{"compound": "C5Sn3", "space_group": "R3m", "method": "HSE06 hybrid DFT", "calculated bandgap energy [eV]": 0.00}
{"compound": "monoclinic Ga2Al3O8", "space_group": "C2/m", "method": "r2SCAN meta-GGA", "unit cell dimension a [Å]": 9.728, "b [Å]": 5.711, "cell length c [Å]": 4.896, "density [g/cm³]": 4.580, "average distance from each atom to its closest neighbor [Å]": 1.855, "β (conventional cell) [°]": 111.7}
{"compound": "2H-silicon carbide", "space_group": "P6_3mc", "system": "+1.5% [1-100]/[0001] shear strain", "experimental value": "unstrained SiC (2H, P63mc): band gap 3.2 eV", "method": "HSE06 hybrid DFT", "calculated bandgap energy [eV]": 3.22}
{"compound": "hexagonal Ti6GaSi", "space_group": "P-6m2", "method": "GGA-PBEsol", "mean density of states in a window of roughly ±0.2 eV centred on E_F [states/eV per atom]": 0.746, "Voigt–Reuss–Hill shear modulus [GPa]": 28.75, "Young's modulus (Voigt–Reuss–Hill average) [GPa]": 80.53, "elastic stiffness c11 [GPa]": 162.8, "elastic stiffness c12 [GPa]": 151.5, "elastic stiffness c13 [GPa]": 82.40}
{"compound": "rhombohedral Ta4Mo", "space_group": "R-3m", "method": "LAK", "atomic volume [Å^3/atom]": 18.4}
{"compound": "rhombohedral InAl3AsSb3", "space_group": "R3m", "method": "r2SCAN meta-GGA", "atomic volume [Å^3/atom]": 29.1}
{"compound": "monoclinic Sn4PbGeS2Te4", "space_group": "Cm", "method": "GGA-PBEsol", "atomic volume [Å^3/atom]": 28.3}
{"compound": "Sr2CuO3", "space_group": "Immm", "system": "-2% uniaxial strain along [001]", "experimental value": "unstrained Sr2CuO3 (single-chain cuprate, Immm): band gap 1.5 eV", "method": "PBEsol+DMFT", "remark": "doubtful: the run may have ended in a false, metastable or unconverged electronic or spin state", "calculated bandgap energy [eV]": 0.00}
{"compound": "D022 NbPd3", "system": "(110) biaxial strain, ε = -0.5%", "method": "r2SCAN meta-GGA", "mean density of states in a window of roughly ±0.2 eV centred on E_F [states/eV per atom]": 0.450, "mean magnitude of the group velocity on the Fermi surface [10⁵ m/s]": 4.762, "energy relative to the unstrained structure [meV/atom]": 0.919, "average in-plane stress (tensile positive) [GPa]": -1.954}
{"compound": "tetragonal Ti2CuAl5", "space_group": "P4/mmm", "method": "GGA-PBEsol", "enthalpy of formation [eV/atom]": -0.26}
{"compound": "W3MoC4", "space_group": "Cmm2", "method": "HSE06 hybrid DFT", "atomic volume [Å^3/atom]": 10.2}
{"compound": "orthorhombic Ni3S", "space_group": "Cmcm", "system": "(001) biaxial strain, ε = +1.5%", "method": "PBEsol+DMFT", "largest local d moment surviving at long times in the paramagnet [Bohr magnetons]": 0.226, "maximum equal-time d-shell moment [Bohr magnetons]": 1.004, "quasi-particle mass in units of the bare band mass": 1.844}
{"compound": "hexagonal TiAgIn", "space_group": "P6_3/mmc", "method": "PET-OMat-S (machine-learned potential)", "Voigt–Reuss–Hill shear modulus [GPa]": 40.85, "Young's modulus (Voigt–Reuss–Hill average) [GPa]": 106.1, "elastic stiffness c11 [GPa]": 168.2, "elastic stiffness c12 [GPa]": 79.28, "elastic stiffness c13 [GPa]": 40.70, "elastic stiffness c33 [GPa]": 142.8}
{"compound": "Ba4AsBiO", "space_group": "I4mm", "method": "HISS", "bulk modulus B [GPa]": 37}
{"compound": "hexagonal HfMoC2", "space_group": "P6_3/mmc", "method": "r2SCAN+SOC", "atomic volume [Å^3/atom]": 11.2}
{"compound": "tetragonal KLiHgTe2", "space_group": "I-4m2", "method": "DFT-LDA", "calculated direct gap E_g,dir [eV]": 0.434}
{"compound": "FePb2", "space_group": "Fmmm", "method": "EAM (force field)", "atomic volume [Å^3/atom]": 23.3}
{"compound": "rhombohedral HgGa4P4S", "space_group": "R3m", "method": "DFT-LDA", "remark": "doubtful: it includes the strain energy of another functional's geometry", "enthalpy of formation [eV/atom]": -0.38}
{"compound": "triclinic Si3GeTe4I4", "space_group": "P1", "system": "(010) biaxial strain, ε = -0.75%", "method": "rVV10", "calculated bandgap energy [eV]": 0.30}
{"compound": "SiGe3Te4I4", "space_group": "P1", "method": "BEEF-vdW", "atomic volume [Å^3/atom]": 41.6}
{"compound": "rhombohedral NaKSe", "space_group": "R-3m", "experimental value": "NaKSe (Pnma): volume 28.00 Å³/atom (diffraction)", "method": "GGA-PBEsol", "atomic volume [Å^3/atom]": 33.6}
{"compound": "hexagonal strontium oxide", "space_group": "P6_3/mmc", "experimental value": "SrO (rock-salt, Fm-3m): band gap 5.9 eV", "method": "DD-PBE0", "calculated bandgap energy [eV]": 5.22}
{"compound": "trigonal AgTlS", "space_group": "P3m1", "system": "constrained to the KTlS lattice", "method": "r2SCAN meta-GGA", "average distance from each atom to its closest neighbor [Å]": 2.681, "mean bond length between the Ag site and its 3 nearest neighbours [Å]": 2.466}
{"compound": "MgZr3N", "space_group": "Pmmm", "system": "-3.6% uniaxial strain along [100], other dimensions held", "method": "DFT-LDA", "mean density of states in a window of roughly ±0.2 eV centred on E_F [states/eV per atom]": 0.670}
{"compound": "cubic ZrCoAs", "space_group": "F-43m", "method": "r2SCAN-L", "direction-averaged hole mass m_h (harmonic mean) [m₀]": 1.252}
{"compound": "monoclinic HgSnSTe", "space_group": "C2/m", "method": "HSE06 hybrid DFT", "calculated bandgap energy [eV]": 0.00}
{"compound": "tetragonal Cu2InGaTe4", "space_group": "I-4", "method": "GGA-PBEsol", "atomic volume [Å^3/atom]": 28.1}
{"compound": "Sb4Se3", "space_group": "R-3m", "method": "rev-vdW-DF2", "elastic stiffness c44 [GPa]": 28.79, "VRH Poisson's ratio": 0.263}
{"compound": "orthorhombic Ga5AlN6", "space_group": "C222", "method": "PET-OMat-S (machine-learned potential)", "Voigt–Reuss–Hill shear modulus [GPa]": 109.7, "Young's modulus (Voigt–Reuss–Hill average) [GPa]": 270.9, "VRH Poisson's ratio": 0.235, "hardness (Vickers, empirical estimate) [GPa]": 16.56, "polycrystalline longitudinal elastic wave velocity v_l [km/s]": 7.587, "transverse sound velocity v_t of the polycrystalline aggregate [km/s]": 4.465}
{"compound": "monoclinic CaZnP", "space_group": "C2/m", "method": "GGA-PBEsol", "bulk modulus B [GPa]": 63}
{"compound": "K2ZrTeO6", "space_group": "Fm-3m", "method": "r2SCAN+D3(BJ)", "remark": "without LO-TO splitting", "highest optical phonon frequency at Γ [cm^-1]": 850}
{"compound": "rhombohedral RbBrF2", "space_group": "R-3m", "system": "(0001) biaxial strain, ε = -1.5%", "method": "GGA-PBEsol", "min. optical phonon freq. at Γ (imag. as negative) [cm^-1]": 69.24, "mean clamped-ion dielectric constant": 2.190, "long-wavelength index of refraction (isotropic average)": 1.480, "n_e − n_o": 0.202}